Computed values

Crystal; Symmetry; Case; Method; Remark; Result; experiment
NaH2I; Pmmn; -; HSE06+BSE; -; "Eb^exc of the direct-exciton ground state 0.976 eV; energy of the lowest optically active exciton 4.054 eV; real part of the complex refractive index at 589 nm with excitonic effects 1.804"; -
In5As4Sb; I-4; -; HSE; -; calculated band gap 0.31 eV; -
HP-Bi₂O₃; -; biaxially strained by +1.6% in the (0001) plane, cell otherwise fixed; GW (G0W0@r²SCAN); -; calculated direct band gap 2.484 eV; unstrained Bi2O3 (β, tetragonal, P-421c): band gap 2.58 eV
In₅Ga₂P₅As₂; R3m; +0.75% equibiaxial strain in (0001); PET-MAD-S 1.6 (machine-learned potential); -; volume per atom 25.2 Å3/atom; -
B8 BaO; -; [11̄00] axis strained uniaxially by +1.2%; WC; without LO-TO splitting; top zone-centre optical mode 427 cm⁻¹; unstrained BaO (Fm-3m): highest zone-centre phonon 146 cm⁻¹ (infrared TO mode)
Ti₆CN₅; P3̄m1; -; mBEEF; -; volume per atom 9.5 Å3/atom; -
HfTi₂PtAu₂Al₃; Amm2; -; optB88-vdW; -; D(E) averaged from about 0.2 eV below to about 0.2 eV above EF 0.479 states/eV per atom; -
Hf₂CrMn₂Fe; C2/m; -; vdW-DF-cx; doubtful; magnetic moment per atom 0.50 μB per atom; -
Mg₄ZnO₅; R3m; -; vdW-DF-cx; -; calculated direct band gap 2.183 eV; -
Hf₃MoC₄; Pmmm; -; r²SCAN; -; D(E) averaged from about 0.2 eV below to about 0.2 eV above EF 0.354 states/eV per atom; -
SrMg₂P₂O₈; P3̄; -; GGA-PBEsol; -; "zero-frequency electronic refractive index (directional average) 1.571; birefringence (ne − no) 0.003"; -
Ti₂Rh; I4/mmm; -1.2% equibiaxial strain in (001); PET-OMAD-S (machine-learned potential); -; "strain energy per atom 3.012 meV atom⁻¹; ⟨σ∥⟩ (tension positive) -2.727 GPa"; -
RbSnAs; P3m1; -; r²SCAN; -; hole eff. mass (directional harmonic avg.) 0.335 m_e; -
MoNi5; P-62m; -; HSE; without LO-TO splitting; top zone-centre optical mode 292 cm⁻¹; -
InGa₂P₂Bi; Cm; -; HISS; -; calculated direct band gap 0.596 eV; -
Sr₃InO; Pm3̄m; -; r²SCAN; -; frequency of the lowest Γ-point optical mode (negative values denote imaginary frequencies) 86.35 cm⁻¹; -
TiNBr; R3̄m; [112̄0] axis strained uniaxially by -3%; MACE-MPA-0+D3(BJ) (machine-learned potential); without LO-TO splitting; top zone-centre optical mode 534 cm⁻¹; -
Ca₂Sn₃PbTe₆; C2; -; GLLB-SC; -; calculated band gap 1.31 eV; -
D03 Fe₃Al; -; +3.6% equibiaxial strain in (111); PET-OMat-S (machine-learned potential); -; "strain energy per atom 29.45 meV atom⁻¹; ⟨σ∥⟩ (tension positive) 10.51 GPa"; -
Ba2CaF6; Immm; -; PBE0; -; calculated direct band gap 9.464 eV; -
HfZrSiP; R3m; -; GGA-PBEsol; -; "D(E) averaged from about 0.2 eV below to about 0.2 eV above EF 0.724 states/eV per atom; Fermi velocity averaged over the Fermi surface 3.264 10⁵ m/s; Hill shear modulus 42.56 GPa; E_VRH 115.3 GPa; elastic constant C11 148.0 GPa; elastic constant C12 108.2 GPa"; -
SrCa₂Sb₂; P3̄m1; -; GGA-PBEsol; -; bulk modulus K 32 GPa; -
Ba2MgS2Cl2; I4/mmm; -; HSE; -; calculated direct band gap 3.946 eV; -
Al₂HfO₅; Cmcm; -; r²SCAN; -; "mean electronic dielectric constant ε∞ 3.339; zero-frequency electronic refractive index (directional average) 1.827"; -
Pd₃In; Pm3̄m; -; mBEEF; -; volume per atom 15.8 Å3/atom; -
Ta2CrRu; P4/mmm; -; HSE; -; elastic Debye temperature θD 404.5 K; -
KAgZn₃S₄; Cm; -; SOGGA; doubtful; hole eff. mass (directional harmonic avg.) 1.189 m_e; -
HfZrS₂Se₂; C2/m; -; GGA-PBEsol; -; calculated band gap 0.38 eV; -
RbSrSb; P4/nmm; -; GGA-PBEsol; -; formation energy -0.76 eV per atom; -
Fe₂NiPd; C2/m; -; LDA; -; magnetic moment per atom 1.56 μB per atom; -
Ga₃BN₃P; P3m1; -; TM; doubtful: the cell isn't fully relaxed; volume per atom 11.6 Å3/atom; -
Hf₃TiCN₃; P4/mmm; -; HISS; -; volume per atom 11.2 Å3/atom; -